First-principles data

## CaPbSn₂O₆ (space group Amm2)
DD-r2SCANH results
computed widest gap in the density of states around EF: 4.197 eV
computed E_LUMO − E_HOMO: 4.197 eV

## Ca3Mg2Cu2As4 (space group P-3m1), Bi substituting for Ca (9-fold site), 1 in 9
hybrid DFT (HSE06) results
remark: doubtful
computed widest gap in the density of states around EF: 0.329 eV

## SrRh₂P₂ (space group P3₂21)
hybrid DFT (HSE06) results
computed widest gap in the density of states around EF: 0.439 eV
computed E_LUMO − E_HOMO: 0.439 eV

## BaLaCuS₂Se (space group Cmcm), P substituting for Se (PSe), sublattice concentration 1/6
DFT (r2SCAN) results
computed widest gap in the density of states around EF: 1.138 eV
computed E_LUMO − E_HOMO: 0.047 eV

## SrSc2O4 (space group Cmcm), Pb substituting for Sc, 1 in 12
B3LYP results
remark: doubtful
computed widest gap in the density of states around EF: 1.525 eV

## Cd₂HgZnTe₄ (space group Pmm2), neutral Cd-on-Zn antisite defect (CdZn), 32 atoms/cell
hybrid DFT (HSE06) results
computed widest gap in the density of states around EF: 1.226 eV
computed E_LUMO − E_HOMO: 1.226 eV

## In2GaAl3As6 (space group P1), Si substituting for Al (site 2 of 3), 1 in 12
hybrid DFT (HSE06) results
computed widest gap in the density of states around EF: 1.256 eV
computed E_LUMO − E_HOMO: 0.000 eV

## 6H-silicon carbide (space group P6₃mc), Cr substituting for Si (CrSi) (site 3 of 3), sublattice concentration 1/24
hybrid DFT (HSE06) results
computed widest gap in the density of states around EF: 2.519 eV
computed E_LUMO − E_HOMO: 2.519 eV
net spin magnetisation per cell: 2 μ_B
largest on-site spin moment: 2.144 μ_B
experiment: undoped SiC (6H, P63mc): band gap = 3.0 eV (298 K)

## Zr₂TiSiO₈ (space group Cmm2), neutral Ti vacancy defect (VTi), 48 atoms/cell
r2SCAN+D3(BJ) results
remark: doubtful
computed widest gap in the density of states around EF: 1.579 eV

## thallium tin trichloride (space group P1̄), In substituting for Sn (InSn), sublattice concentration 1/6
hybrid DFT (HSE06) results
remark: doubtful
computed widest gap in the density of states around EF: 1.165 eV

## Al7As4Sb3 (space group Cm)
hybrid DFT (HSE06) results
computed widest gap in the density of states around EF: 1.372 eV
computed E_LUMO − E_HOMO: 1.372 eV
experiment: Al7As4Sb3 (alloy, F-43m): band gap = 1.64 eV (film, photocurrent spectrum)

## Ga₃Al₃AsSb₅ (space group Pm)
hybrid DFT (HSE06) results
computed widest gap in the density of states around EF: 1.011 eV
computed E_LUMO − E_HOMO: 1.011 eV

## Be3CdZn3S7 (space group R3m), neutral S vacancy (site 6 of 7), 42-atom cell
r2SCAN+D4 results
computed widest gap in the density of states around EF: 2.380 eV
computed E_LUMO − E_HOMO: 2.380 eV

## InGa₅P₆ (space group Pmm2), neutral P vacancy defect (VP) (site 1 of 4), 24 atoms/cell
hybrid DFT (HSE06) results
remark: doubtful
computed widest gap in the density of states around EF: 0.595 eV
net spin magnetisation per cell: 0.500 μ_B
largest on-site spin moment: 0.090 μ_B

## ordered CdSe₀.₇₅Te₀.₂₅ (space group P4̄m2), neutral Te vacancy defect (VTe), 32 atoms/cell
DD-r2SCANH results
remark: doubtful
computed widest gap in the density of states around EF: 1.825 eV
computed E_LUMO − E_HOMO: 1.825 eV

## InGa₂Al₅P₈ (space group Pm), neutral Al-on-Ga antisite defect (AlGa) (site 1 of 2), 32 atoms/cell
DFT-PBEsol results
computed widest gap in the density of states around EF: 1.482 eV
computed E_LUMO − E_HOMO: 1.482 eV

## Ge₆SSe₄Te (space group P3m1)
hybrid DFT (HSE06) results
computed widest gap in the density of states around EF: 0.468 eV
computed E_LUMO − E_HOMO: 0.468 eV

## BaMnPtO₆ (space group P312), neutral H in an interstitial position (Hᵢ), 27 atoms/cell
r2SCAN+rVV10 results
computed widest gap in the density of states around EF: 1.260 eV
computed E_LUMO − E_HOMO: 0.000 eV

## ScZn₃InO₆ (space group R3m)
hybrid DFT (HSE06) results
computed widest gap in the density of states around EF: 3.042 eV
computed E_LUMO − E_HOMO: 3.042 eV

## zincblende zinc selenide (space group F4̄3m), Ni substituting for Zn (NiZn), 25% Ni-doped
hybrid DFT (HSE06) results
remark: doubtful: the cells may be in different spin or electronic states, so their differences needn't come from the stated change
computed widest gap in the density of states around EF: 0.857 eV
computed E_LUMO − E_HOMO: 0.000 eV
largest on-site spin moment: 1.349 μ_B
experiment: undoped ZnSe (F-43m): band gap = 2.7 eV (bulk)

## tritin tetroxide (space group P2₁/c), Ta substituting for Sn (TaSn) (3-fold site), sublattice concentration 1/12
hybrid DFT (HSE06) results
remark: doubtful
computed widest gap in the density of states around EF: 1.272 eV
experiment: Sn3O4 (P21/c): band gap = 2.46 eV (powder, nanostructure, UV-vis diffuse reflectance)

## B8 barium oxide
hybrid DFT (HSE06) results
computed widest gap in the density of states around EF: 3.807 eV
computed E_LUMO − E_HOMO: 3.807 eV
experiment: BaO (Fm-3m): band gap = 4.2 eV (single crystal)

## AgCuZnSiTe₄ (space group I4̄), Ge substituting for Si (GeSi), sublattice concentration 1/4
GW (G0W0@r2SCAN) results
computed widest gap in the density of states around EF: 0.455 eV
computed E_LUMO − E_HOMO: 0.455 eV

## Na3Mg2BiO6 (space group C2/m)
hybrid DFT (HSE06) results
remark: doubtful
computed widest gap in the density of states around EF: 3.713 eV

## CsAgO (space group I4/mmm)
hybrid DFT (HSE06) results
computed widest gap in the density of states around EF: 2.732 eV
computed E_LUMO − E_HOMO: 2.732 eV

## In₄Ga₄P₃As₅ (space group Pm)
hybrid DFT (HSE06) results
computed widest gap in the density of states around EF: 1.027 eV
computed E_LUMO − E_HOMO: 1.027 eV

## chalcopyrite magnesium silicon arsenide (space group I4̄2d)
DFT (r2SCAN) results
computed widest gap in the density of states around EF: 1.520 eV
computed E_LUMO − E_HOMO: 1.520 eV
experiment: band gap = 1.83 eV

## Mg₂SnSiN₄ (space group P222₁), P substituting for N (PN) (next to 2 Si), 6.25% P-doped
DD-RSH-CAM results
computed widest gap in the density of states around EF: 2.578 eV
computed E_LUMO − E_HOMO: 2.578 eV

## bixbyite lanthanum oxide
PBEsol+D3 results
computed widest gap in the density of states around EF: 3.511 eV
computed E_LUMO − E_HOMO: 3.511 eV
experiment: La2O3 (C-form, Ia-3): optical gap = 5.6 eV (film, onset of strong absorption, UV absorption edge)

## MoBiF₆ (space group R3̄), Pb substituting for Bi (PbBi), sublattice concentration 1/4
DD-RSH-CAM results
computed widest gap in the density of states around EF: 3.526 eV
computed E_LUMO − E_HOMO: 0.000 eV
net spin magnetisation per cell: 11 μ_B
largest on-site spin moment: 2.681 μ_B

## ordered ZnS₀.₁₂₅Se₀.₈₇₅ (space group P3m1)
WC results
computed widest gap in the density of states around EF: 1.218 eV
computed E_LUMO − E_HOMO: 1.218 eV

## CdSiP2 (space group I-42d), Mn substituting for Si, 1 in 10
hybrid DFT (HSE06) results
computed widest gap in the density of states around EF: 1.060 eV
net spin magnetisation per cell: 3 μ_B
largest on-site spin moment: 3.738 μ_B
experiment: undoped CdSiP2 (I-42d): band gap = 2.2 eV